Simulation summary

Within EAM (force field), AlCu (P4/mmm) (-1.5% uniaxial strain along [110]) (remark: doubtful: it relaxed to a cell whose proportions differ from the given one's by over 8%; without LO-TO splitting) is found to have a top optical phonon of 320 cm-1.

Within DFT (PBEsol), CaZnO2 (P-4m2, no. 115) is found to have a lowest optical phonon at the zone centre (negative if imaginary) of 185.6 cm⁻¹.

Within DFT (PBEsol), a two-dimensional crystal of molybdenum disulfide (MoS2) (biaxial strain ε∥ = -0.5%) is found to have a mean distance to the nearest neighbour of 2.394 Å, a height between the outermost atoms of 3.460 Å, a shortest distance from S to its first shell of neighbours of 2.368 Å and a longest distance from S to its first shell of neighbours of 2.482 Å.

Within DFT (PBE), Sc2PbTiO6 (P4/mmm, no. 123) (using the Sc2PbHfO6 cell parameters) is found to have a computed smallest direct gap of 0.311 eV.

ordered Sn0.75Ge0.25O (Cm, no. 8) (under uniaxial strain of +2% in the [001] direction, other dimensions fixed) was studied in DFT (LDA), where its computed smallest direct gap equals 1.545 eV.

KCu2BN2 (I4/mmm, no. 139) was studied in DFT (PBEsol), where its volume equals 12 Å³/atom.

Within RPBE, Ag4CTe6O (P-62m, no. 189) (remark: doubtful: it includes the strain energy of another functional's geometry) is found to have an energy of formation of 0.2 eV/atom.

CsNaSe (F-43m, no. 216) was studied in SCAN, where its energy of formation equals -1.1 eV/atom.

Within DFT (r2SCAN), hcp silver (hcp (A3) input geometry) (remark: doubtful: it includes the strain energy of another functional's geometry) is found to have an energy relative to the fcc structure of -1.11 meV/atom.

Within DFT (PBE), ordered PbSe0.25S0.75 (Pm-3m, no. 221) (+1.2% (001) biaxial strain) is found to have a density of 7.316 g/cm³, a mean distance to the nearest neighbour of 3.024 Å, a shortest distance from Se to its first shell of neighbours of 3.024 Å, a longest distance from Se to its first shell of neighbours of 3.069 Å and a strain normal to the (001) plane of -0.260 %.

rock-salt cadmium sulfide (initial space group Pmmn) was studied in MACE-MPA-0 (machine-learned potential) (remark: doubtful: it includes the strain energy of another functional's geometry), where its energy of formation equals -0.5 eV/atom. When CdS (α, wurtzite, P63mc) is measured, the formation enthalpy is -34.5 kcal/mol (298 K).

Within DFT (PBE), C15 HfCo2 (Fd-3m) is found to have a lattice constant a of 6.893 Å, a density of 12.02 g/cm³ and a mean distance to the nearest neighbour of 2.577 Å. In the lab, it shows a = 6.898 Å (diffraction).

Within DFT (PBE), hafnium oxide (HfO2) (P6222, no. 180) is found to have an energy of formation of -3.3 eV/atom. When HfO2 (phase not stated) is measured, the formation enthalpy is -1113 kJ/mol (298 K).

CuZnO2 (P3m1, no. 156) was studied in DFT (PBEsol), where its density equals 5.810 g/cm³, its mean distance to the nearest neighbour equals 1.948 Å, its lattice constant a equals 3.189 Å, its lattice constant c equals 10.44 Å and its mean distance from the Cu site to its 4 nearest neighbours equals 1.947 Å.

Si2CGe (Cm) (+3% uniaxial strain along [100]) was studied in DFT (PBE), where its longest distance from Si to its first shell of neighbours equals 2.469 Å and its mean transverse strain equals -0.620 %.

Within BLYP, SrBi2O6 (P-31m, no. 162) (-3% strain applied along the [0001] axis) (remark: without LO-TO splitting) is found to have a top optical phonon of 505 cm-1.